compound & space group & case & expt. & theory & result \\
\hline
KClF$_2$ & R-3m, No. 166 & - & - & PET-MAD-S 1.6 (machine-learned potential) & elastic stiffness c44 13.41 GPa; Poisson's ratio (Voigt–Reuss–Hill average) 0.362; isotropic aggregate V$_P$ 3.798 km/s; transverse acoustic velocity v$_T$ in polycrystalline form 1.768 km/s; Debye temperature from elastic constants 229.2 K \\
Ni4GaAl3 & P4/mmm & - & - & PET-OMat-S (machine-learned potential) & elastic stiffness c44 111.5 GPa \\
Hg6SSe2Te3 & P3m1 & - & - & Stillinger-Weber (force field) & elastic stiffness c44 15.06 GPa \\
Fe$_5$Co$_6$Pt$_2$Cu & P4mm, No. 99 & - & - & PET-OMat-S (machine-learned potential) & elastic stiffness c44 119.6 GPa \\
InTaO$_3$ & R32, No. 155 & - & - & PBE & elastic stiffness c44 25.40 GPa; Poisson's ratio (Voigt–Reuss–Hill average) 0.402; isotropic aggregate V$_P$ 4.325 km/s; transverse acoustic velocity v$_T$ in polycrystalline form 1.754 km/s; Debye temperature from elastic constants 238.4 K \\
Al3P2As & P3m1 & - & - & PET-OMAD-S (machine-learned potential) & elastic stiffness c44 32.61 GPa \\
Ga5P4As & I-4m2 & - & - & GFN1-xTB (tight binding) & elastic stiffness c44 47.42 GPa; Poisson's ratio (Voigt–Reuss–Hill average) 0.263; H$_V$ (empirical estimate) 5.653 GPa; isotropic aggregate V$_P$ 5.403 km/s; transverse acoustic velocity v$_T$ in polycrystalline form 3.062 km/s; Debye temperature from elastic constants 357.7 K \\
wurtzite zinc oxide & - & - & C44 42.47 GPa (single crystal, 300 K) & PET-MAD-S 1.6 (machine-learned potential) & elastic stiffness c44 37.47 GPa \\
ScLuO$_3$ & P3m1, No. 156 & - & - & PBEsol & elastic stiffness c44 93.86 GPa; Poisson's ratio (Voigt–Reuss–Hill average) 0.394; isotropic aggregate V$_P$ 5.386 km/s; transverse acoustic velocity v$_T$ in polycrystalline form 2.255 km/s; Debye temperature from elastic constants 336.0 K \\
SnPbGe$_2$ & P3m1, No. 156 & - & - & PET-OMAD-S (machine-learned potential) & elastic stiffness c44 15.74 GPa; Poisson's ratio (Voigt–Reuss–Hill average) 0.316; isotropic aggregate V$_P$ 3.266 km/s; transverse acoustic velocity v$_T$ in polycrystalline form 1.694 km/s; Debye temperature from elastic constants 181.5 K \\
chalcopyrite cadmium tin phosphide & - & with the lattice vectors of CdSnAs$_2$ & unstrained CdSnP2 (chalcopyrite, I-42d): Debye temperature 264 K & PET-OMAD-S (machine-learned potential) & elastic stiffness c44 36.80 GPa; Poisson's ratio (Voigt–Reuss–Hill average) 0.195; isotropic aggregate V$_P$ 4.188 km/s; transverse acoustic velocity v$_T$ in polycrystalline form 2.579 km/s; Debye temperature from elastic constants 279.0 K \\
SiGe & P-3m1 & - & - & PET-MAD-S 1.6 (machine-learned potential) & elastic stiffness c44 41.04 GPa \\
Fe$_3$Pd & P-3m1, No. 164 & - & - & EAM (force field) & elastic stiffness c44 36.31 GPa \\
GaInAsN & R3m & - & - & PET-MAD-S 1.6 (machine-learned potential) & elastic stiffness c44 31.52 GPa; Poisson's ratio (Voigt–Reuss–Hill average) 0.368; H$_V$ (empirical estimate) 3.399 GPa; isotropic aggregate V$_P$ 4.256 km/s; transverse acoustic velocity v$_T$ in polycrystalline form 1.942 km/s; Debye temperature from elastic constants 244.2 K \\
B7P3Sb4 & R3m & - & - & PET-MAD-S 1.6+D3(BJ) (machine-learned potential) & elastic stiffness c44 94.34 GPa; Poisson's ratio (Voigt–Reuss–Hill average) 0.189; H$_V$ (empirical estimate) 15.81 GPa; isotropic aggregate V$_P$ 7.265 km/s; transverse acoustic velocity v$_T$ in polycrystalline form 4.501 km/s; Debye temperature from elastic constants 598.5 K \\
In4NPSb2 & R3m & - & - & PET-OMat-S (machine-learned potential) & elastic stiffness c44 9.92 GPa; Poisson's ratio (Voigt–Reuss–Hill average) 0.414; isotropic aggregate V$_P$ 3.183 km/s; transverse acoustic velocity v$_T$ in polycrystalline form 1.217 km/s; Debye temperature from elastic constants 134.8 K \\